Calculated properties

YSi₃ (#63), at a pressure of 2 GPa | r2SCAN | ΘD (elastic): 527.7 K
KLaSn₂O₆ (#123), +1.2% [100] uniaxial strain | HSE06@PBE | calculated energy gap: 3.08 eV
C₇H₆N₂S₈ (#5) | r2SCAN (remark: doubtful: a missing or small moment may come from starting with too little spin, or none) | calculated energy gap: 0.00 eV
Nb2PbO6 (C2/c) | MACE-MPA-0 (machine-learned potential) | volume per atom: 13.8 Å³/atom [measured: Nb2PbO6 (R3m): volume 13.62 Å³/atom (diffraction)]
Mn₃S₂Te (#186) | SevenNet-l3i5 (machine-learned potential) | lowest zone-center optical phonon frequency (negative if imaginary): 23.81 cm-1
LaIrPb₂ (#63) | optB88-vdW | DOS within ~0.2 eV of EF: 0.573 states/eV per atom
C₇H₅Br₂NO₂ (#2), under uniaxial strain of +2% in the [010] direction, other dimensions fixed | r2SCAN+rVV10 (remark: doubtful) | electron effective mass: 5.62 m0
MoReSe4, sheet, +0.5% uniaxial strain along a shortest lattice vector | WC | DOS within ~0.2 eV of EF: 0.429 states/eV per atom | energy difference ΔE with respect to the unstrained lattice: 0.347 meV per atom | 2D uniaxial stress σ (positive in tension): 0.444 N/m